Lattice constant c: calculated and measured

### Ti3Pd5 (P4/mmm)
| source | value | notes |
|---|---|---|
| PBE | 11.52 Å | calculated |
| r2SCAN | 11.45 Å | calculated |
| PBEsol | 11.33 Å | calculated |
| measured | 11.436 Å | tetragonal tP8 |

### ilmenite NiTiO3 (R-3)
| source | value | notes |
|---|---|---|
| vdW-DF-cx | 13.59 Å | calculated |
| r2SCAN | 13.73 Å | calculated |
| PBE | 13.82 Å | calculated |
| PBEsol | 13.56 Å | calculated |
| AM05 | 13.56 Å | calculated |
| r2SCAN+D3 | 13.67 Å | calculated |
| LDA | 13.34 Å | calculated |
| HSE06 | 13.79 Å | calculated |
| measured | 13.788 Å | ilmenite, 298 K |
| measured | 13.767 Å | single crystal, 100 K, single-crystal X-ray diffraction |
| measured | 13.784 Å | 295 K, powder X-ray diffraction |
| measured | 13.819 Å | ilmenite |

### tetragonal CsAuI3 perovskite
| source | value | notes |
|---|---|---|
| PBEsol | 11.92 Å | calculated |
| LDA | 11.61 Å | calculated |
| PBE0 | 12.47 Å | calculated |
| revPBE | 13.21 Å | calculated |
| BLYP | 13.15 Å | calculated |
| r2SCAN | 12.26 Å | calculated |
| vdW-DF3-opt2 | 11.92 Å | calculated |
| PBE | 12.51 Å | calculated |
| measured | 12.092 Å | 297 K, diffraction |

### GdAl2Si2 (P-3m1)
| source | value | notes |
|---|---|---|
| PBEsol | 6.55 Å | calculated |
| measured | 6.651 Å | diffraction |

### KBBF (KBe2BO3F2) (R32)
| source | value | notes |
|---|---|---|
| PBE | 19.49 Å | calculated |
| measured | 18.744 Å | - |

### CsMnSb (P4/nmm)
| source | value | notes |
|---|---|---|
| PBEsol | 9.096 Å | calculated |
| measured | 8.891 Å | powder, 10 K, neutron diffraction |

### C14 Be2W
| source | value | notes |
|---|---|---|
| r2SCAN | 7.304 Å | calculated |
| measured | 7.274 Å | MgZn2 type |

### Cs3MgH5 (I4/mcm)
| source | value | notes |
|---|---|---|
| PBEsol | 12.59 Å | calculated |
| measured | 12.695 Å | diffraction |